First-principles data

| formula | symmetry | system | functional | remark | result | experimental value |
|---|---|---|---|---|---|---|
| Be₂BiP₃Si₂ | C2 | - | PET-OMAD-S (machine-learned potential) | - | volume per atom 18 Å^3/atom | - |
| RuInO4 | P21/c | +1.5% biaxial strain in the (001) plane | r2SCAN | - | magnetic moment per atom 0.5 μB/atom | - |
| beryllium telluride (BeTe) | F4̄3m | -1.2% uniaxial strain parallel to [110] | PBEsol | - | me* 0.33 m0 | - |
| GePt₃Y | P4mm | - | MACE-MPA-0 (machine-learned potential) | - | incompressibility 115 GPa | - |
| Pd2TeSeS2 | P1 | P1 order with 44% unlike pairs | PBEsol | - | volume per atom 21 Å^3/atom | - |
| Pd₂Si₃ | P6₃/mmc | - | r2SCAN | - | ΔHf -0.3 eV per atom | - |
| InGaSSe | Pmn21 | +2% biaxial strain in the (001) plane, other dimensions held | r2SCAN | - | total energy per atom referenced to zero strain 3.118 meV per atom; mean in-plane stress σ∥ (positive = tensile) 1.108 GPa | - |
| TaCo3 | I4/mmm | - | r2SCAN | - | density of states N(E) averaged over approximately EF ± 0.2 eV 0.903 states/eV per atom; average electron speed at the Fermi level 3.003 10⁵ m/s; spin polarisation in the vicinity of the Fermi level -65.25 %; largest atomic spin magnetic moment 1.265 μ_B | - |
| rhombohedral potassium metaniobate | - | - | HSE06 | - | volume per atom 13 Å^3/atom | KNbO3 (P4mm): volume 12.98 Å³/atom (diffraction) |
| Al₆As₇In₂Sb | P3m1 | - | HSE06 | - | theoretical minimum direct energy gap 0.277 eV | - |
| Ga₄Ru₂TaTi | P4mm | - | HSE06 | - | theoretical electronic band gap 0.0 eV | - |
| Mn4FeGe | Cmmm | - | MACE-MPA-0 (machine-learned potential) | without LO-TO splitting | ω_max(Γ) 226 cm-1 | - |
| Al₅As₄Ga₃P₄ | Cm | - | r2SCAN | - | Hill shear modulus 46.49 GPa; aggregate Young's modulus Y (VRH) 115.3 GPa; Hill-averaged Poisson ratio 0.240; Vickers hardness (empirical model) 7.020 GPa; longitudinal sound speed in the polycrystalline material 6.145 km/s | - |
| AsS₂Sb₃Se | Cm | - | r2SCAN+rVV10 | - | theoretical electronic band gap 0.0 eV | - |
| MoPt₈Ta | Cmmm | - | LDA | doubtful: the average over energy may be far from the value at the Fermi level itself, and can even change the other way | density of states N(E) averaged over approximately EF ± 0.2 eV 1.081 states/eV per atom | - |
| CuPtW | I4mm | - | PBEsol | - | power reflection coefficient at 589 nm 49.56 %; index of refraction n for 589 nm light 3.119; index of refraction n for 193 nm light 1.371; extinction coefficient k at 193 nm 2.269 | - |
| Bi₂GeSb₂Te₇ | P3̄m1 | - | r2SCAN+rVV10 | - | cell length a 4.313 Å; lattice parameter c 24.25 Å; theoretical density 6.918 g/cm3; mean nearest-neighbour (NN) spacing 3.035 Å | - |
| CdTiO3 | Pnma | +0.8% uniaxial strain along [001] | r2SCAN | - | volume per atom 11 Å^3/atom | unstrained CdTiO3 (Pna21): volume 11.03 Å³/atom (diffraction) |
| MgY2HfO6 | R3 | - | DD-r2SCANH | - | theoretical electronic band gap 7.5 eV | - |
| GaSr₃ | P4/mmm | - | LDA | - | lowest zone-center optical phonon frequency (negative if imaginary) 61.84 cm-1 | - |
| YSc2Te3 | P-3m1 | - | MACE-MPA-0 (machine-learned potential) | - | Hill shear modulus 23.86 GPa; aggregate Young's modulus Y (VRH) 62.95 GPa; elastic modulus C11 89.65 GPa; elastic modulus C12 33.25 GPa; elastic modulus C13 51.01 GPa; elastic modulus C33 71.71 GPa | - |
| Al₄C₅Zr₂ | R3̄m | - | SevenNet-0 (machine-learned potential) | - | volume per atom 12 Å^3/atom | Al4C5Zr2 (R3m): volume 11.86 Å³/atom (diffraction) |
| CoMoRu₂ | Pmm2 | - | SevenNet-l3i5 (machine-learned potential) | - | lowest zone-center optical phonon frequency (negative if imaginary) 63.17 cm-1 | - |
| AlCoMn | I4mm | lattice parameters set to MnCoGa values | PBEsol+SOC | - | density of states N(E) averaged over approximately EF ± 0.2 eV 0.956 states/eV per atom; largest atomic spin magnetic moment 2.577 μ_B; largest single-atom μ_orb (magnitude) 0.054 μ_B | - |
| Hf₂Se₁₀SnV₂ | P3̄m1 | - | PBEsol+SOC | - | density of states N(E) averaged over approximately EF ± 0.4 eV 0.428 states/eV per atom; largest atomic spin magnetic moment 1.302 μ_B; largest single-atom μ_orb (magnitude) 0.021 μ_B | - |
| CuO₈S₂Sc | C2/m | - | TPSS | - | onset of the high-absorption region (α ≥ 10/μm) 5.120 eV; power reflection coefficient at 589 nm 8.262 %; index of refraction n for 589 nm light 1.807; extinction coefficient k at 589 nm 0.001; index of refraction n for 193 nm light 1.820; extinction coefficient k at 193 nm 0.312 | - |
| Cr₄Fe | I4/m | - | r2SCAN | - | ΔHf 0.3 eV per atom | - |
| silver tetrachlorogallate (AgGaCl₄) | P1̄ | - | PBEsol+D3(BJ) | doubtful | reciprocal of the direction-averaged inverse hole effective mass 4.915 m0 | - |
| wolframite InTaO4 | P2/c | - | LAK | - | theoretical minimum direct energy gap 4.569 eV | - |
| Li₇O₆V | R3 | - | r2SCAN | - | theoretical density 2.731 g/cm3; mean nearest-neighbour (NN) spacing 1.884 Å; cell length a 5.438 Å; lattice parameter c 13.92 Å; average distance from the V site to its 6 nearest neighbors 1.909 Å | - |
| LiSe₃ThTl | Cmcm | - | r2SCAN | - | median optical transition energy E_med 4.986 eV | - |
| CuAgAl2S3Te | Cm | - | vdW-DF | - | me* 0.23 m0 | - |